DFT results

| crystal | symmetry | case | theory | remark | result | measured |
|---|---|---|---|---|---|---|
| HfTi2VO8 | C222 | +1.6% biaxial strain in the (100) plane | DFT-r2SCAN | - | magnetic moment 0.08 μB per atom | - |
| rock-salt GaN | - | biaxially strained by -0.75% in the (110) plane | DFT-HSE06 | - | density 7.545 g/cm³; mean distance to the nearest neighbour 2.089 Å; shortest distance from Ga to its first shell of neighbours 2.089 Å; longest distance from Ga to its first shell of neighbours 2.100 Å; strain normal to the (110) plane 0.349 % | unstrained GaN (P63mc): density = 6.1 g/cm³ (298 K) |
| AuTaS3 | Cmcm | under 8 GPa | DFT-r2SCAN | - | density of states within about 0.2 eV of the Fermi level 0.043 states/eV per atom | - |
| SrTa2Sb2O11 | Cm | - | rSCAN | doubtful: it includes the strain energy of another functional's geometry | formation energy -2.38 eV per atom | - |
| MoIr | Pnma | under uniaxial strain of -2% in the [001] direction | DFT-PBEsol | - | volume 14.4 Å³ per atom | unstrained MoIr (Pmma): volume = 14.64 Å³/atom (diffraction) |
| Ba2AgPd3Zn4 | C222 | - | r2SCAN+SOC | - | density of states within about 0.2 eV of the Fermi level 0.474 states/eV per atom | - |
| CuSnO2 | C2/m | (010) biaxial strain, ε∥ = -4.5%, ε⊥ = 0 | r2SCAN+D3(BJ) | - | mean distance to the nearest neighbour 1.982 Å; shortest distance from O to its first shell of neighbours 1.916 Å; longest distance from O to its first shell of neighbours 1.916 Å | - |
| Sc2SbS | Pmmn | - | PET-OMAD-S (machine-learned potential) | - | formation energy -1.42 eV per atom | - |
| ZrTiS4 | P2/m | (100) biaxial strain, ε∥ = +3%, ε⊥ = 0 | HSE06+D3 | - | mean distance to the nearest neighbour 2.470 Å; shortest distance from Ti to its first shell of neighbours 2.446 Å; longest distance from Ti to its first shell of neighbours 2.463 Å | - |
| AgIn5 | I4/mcm | - | DFT-HSE06 | - | volume 25.2 Å³ per atom | - |
| CsPo | Pbam | - | DFT-r2SCAN | - | volume 48.5 Å³ per atom | - |
| TiTaNbN3 | P3m1 | - | DFT (LDA) | doubtful: it includes the strain energy of another functional's geometry | formation energy -1.86 eV per atom | - |
| SnPtS2Se2 | Pm | - | DFT (LDA) | - | hole mass (harmonic mean over directions) 0.573 m_e | - |
| Cr2NiCu | P4/mmm | - | DFT-PBEsol | - | formation energy 0.18 eV per atom | - |
| B20 CoGe | - | biaxially strained by -2.4% in the (001) plane | DFT-PBEsol | - | volume 11.7 Å³ per atom | - |
| C6HI2N3O6 | C2 | - | SevenNet-l3i5+D3(BJ) (machine-learned potential) | - | formation energy -0.05 eV per atom | - |